DFT results

According to LDA, Na2HgS2 (I4/mmm) has a volume of 24.1 Å³ per atom.
According to AM05, TaIrSi (F-43m) has a hole mass (harmonic mean over directions) of 0.696 m_e.
Experiment gives unstrained GaAs (F-43m) a highest zone-centre phonon of 267.5 cm⁻¹ (zone-centre TO phonon). According to r2SCAN, SC16 gallium monoarsenide (Pa-3) (uniaxial strain ε = +1% along [001]) (remark: without LO-TO splitting) has a top optical phonon of 253 cm⁻¹.
At the LDA level, Sc2HfN2 (Immm) shows an energy of formation of -1.87 eV per atom.